formula  space group  system  measured  theory  result
ZnHgS₂  P3m1  -  -  PBEsol  single-crystal elastic constant C13 47.91 GPa; single-crystal elastic constant C33 128.0 GPa; single-crystal elastic constant C44 19.83 GPa
hexagonal Ag2O  P-3m1  -  -  revPBE+D3(BJ)  single-crystal elastic constant C13 116.9 GPa; single-crystal elastic constant C33 208.7 GPa; single-crystal elastic constant C44 45.51 GPa; Hill-averaged Poisson ratio 0.383; longitudinal acoustic velocity (polycrystalline average) 4.077 km/s; polycrystalline transverse sound velocity 1.776 km/s
NbP2  I4/mmm  on the lattice of NbAs2  -  PBEsol  single-crystal elastic constant C13 15.09 GPa; single-crystal elastic constant C33 89.93 GPa; single-crystal elastic constant C44 49.67 GPa; Hill-averaged Poisson ratio 0.120; longitudinal acoustic velocity (polycrystalline average) 5.391 km/s; polycrystalline transverse sound velocity 3.542 km/s
AlGa₂PAs₂  P3m1  -  -  r²SCAN+D3(BJ)-ATM  single-crystal elastic constant C13 37.76 GPa; single-crystal elastic constant C33 165.9 GPa; single-crystal elastic constant C44 43.94 GPa
β-Sn  I41/amd  -  C13 = 44 GPa (white tin, single crystal, 288 K), C33 = 87 GPa (β (bct)), C44 = 22.03 GPa (β-Sn (white), 300 K), Poisson's ratio = 0.33 (293 K, annealed)  LDA  single-crystal elastic constant C13 37.35 GPa; single-crystal elastic constant C33 93.82 GPa; single-crystal elastic constant C44 26.43 GPa; Hill-averaged Poisson ratio 0.316
SnBaS₂  R3̄m  -  -  PBE  single-crystal elastic constant C13 37.22 GPa; single-crystal elastic constant C33 72.16 GPa; single-crystal elastic constant C44 36.15 GPa; Hill-averaged Poisson ratio 0.275; longitudinal acoustic velocity (polycrystalline average) 4.262 km/s; polycrystalline transverse sound velocity 2.375 km/s
Ga2AlN3  P3m1  -  -  PBEsol  single-crystal elastic constant C13 85.23 GPa; single-crystal elastic constant C33 406.9 GPa; single-crystal elastic constant C44 94.61 GPa
NaGe₂  P3̄m1  -  -  PBE  single-crystal elastic constant C13 14.34 GPa; single-crystal elastic constant C33 32.24 GPa; single-crystal elastic constant C44 7.98 GPa; Hill-averaged Poisson ratio 0.287; longitudinal acoustic velocity (polycrystalline average) 3.654 km/s; polycrystalline transverse sound velocity 1.997 km/s
InScYN₃  P3m1  -  -  PBEsol  single-crystal elastic constant C13 97.63 GPa; single-crystal elastic constant C33 342.9 GPa; single-crystal elastic constant C44 88.53 GPa; Hill-averaged Poisson ratio 0.260; longitudinal acoustic velocity (polycrystalline average) 7.160 km/s; polycrystalline transverse sound velocity 4.077 km/s
GaScYN₃  P3m1  -  -  PBEsol  single-crystal elastic constant C13 100.3 GPa; single-crystal elastic constant C33 378.1 GPa; single-crystal elastic constant C44 79.17 GPa; Hill-averaged Poisson ratio 0.319; longitudinal acoustic velocity (polycrystalline average) 7.180 km/s; polycrystalline transverse sound velocity 3.704 km/s
Pb4SnTe5  I4/mmm  -  -  PBEsol  single-crystal elastic constant C13 3.53 GPa; single-crystal elastic constant C33 121.1 GPa; single-crystal elastic constant C44 15.23 GPa; Hill-averaged Poisson ratio 0.238; longitudinal acoustic velocity (polycrystalline average) 3.199 km/s; polycrystalline transverse sound velocity 1.877 km/s
Al5P4As  R3m  -  -  PBE  single-crystal elastic constant C13 40.19 GPa; single-crystal elastic constant C33 157.6 GPa; single-crystal elastic constant C44 40.14 GPa
TiTaC₂  P4/mmm  -  -  PBE  single-crystal elastic constant C13 124.0 GPa; single-crystal elastic constant C33 629.1 GPa; single-crystal elastic constant C44 187.5 GPa; Hill-averaged Poisson ratio 0.207; longitudinal acoustic velocity (polycrystalline average) 7.684 km/s; polycrystalline transverse sound velocity 4.672 km/s
BaSnPCl  R3m  -  -  PBEsol  single-crystal elastic constant C13 15.50 GPa; single-crystal elastic constant C33 28.40 GPa; single-crystal elastic constant C44 15.31 GPa
KMgBi  P4/nmm  -  -  LDA  single-crystal elastic constant C13 14.93 GPa; single-crystal elastic constant C33 40.15 GPa; single-crystal elastic constant C44 10.63 GPa; Hill-averaged Poisson ratio 0.256; longitudinal acoustic velocity (polycrystalline average) 3.108 km/s; polycrystalline transverse sound velocity 1.780 km/s
NiAs-type SnAu  -  -  Poisson's ratio = 0.3 (hexagonal, resonance)  r2SCAN  single-crystal elastic constant C13 61.50 GPa; single-crystal elastic constant C33 157.1 GPa; single-crystal elastic constant C44 25.44 GPa; Hill-averaged Poisson ratio 0.378; longitudinal acoustic velocity (polycrystalline average) 3.196 km/s; polycrystalline transverse sound velocity 1.417 km/s